MnTiO$_{3}$-II / r2SCAN+U (remark: without LO-TO splitting) / highest zone-center phonon frequency: 773 cm⁻¹ [lab value: MnTiO3 (ilmenite, R-3): highest zone-centre phonon 684 cm⁻¹ (ceramic, 300 K, Raman spectroscopy)]
La$_{3}$RuON$_{4}$ (space group #140) / r2SCAN+rVV10 / calculated band gap: 0.00 eV
Ni$_{2}$PO$_{4}$F (space group #9), temperature: 300 / Boltzmann equation in PET-OMat, on a structure that the potential relaxed and DFT didn't / mean lattice thermal conductivity at 300 K by the Boltzmann equation in a learned potential: 3.23 W/(m K) / mean lattice thermal conductivity with one isotope of each element at 300 K by the Boltzmann equation in a learned potential: 3.24 W/(m K) / mean width of the phonons, as a share of their frequency, at 300 K by the Boltzmann equation in a learned potential: 2.30 % / share of the lattice thermal conductivity that is tunnelling between modes at 300 K by the Boltzmann equation in a learned potential: 16.71 % / share of the heat-carrying phonons' scattering that is by four-phonon collisions at 300 K by the Boltzmann equation in a learned potential: 6.8 % / free path beyond which half of the heat is carried at 300 K by the Boltzmann equation in a learned potential: 24.9 nm
LiNbO3-type ZnTiO3 (space group R3c) / r2SCANh (remark: without LO-TO splitting) / highest zone-center phonon frequency: 801 cm⁻¹
YTcRu (space group #63), (110) surface plane / r²SCAN / surface energy: 1.93 J/m²
Ag$_{4}$MgBeSi$_{2}$Se$_{8}$ (space group #81) / r²SCAN / formation energy: -0.55 eV per atom
BaBi$_{2}$OF$_{10}$ (space group #2) / HSE06 / calculated least direct gap: 3.12 eV
Zn$_{3}$SeS$_{2}$ (space group #36) / r²SCAN / volume: 20.6 Å³ per atom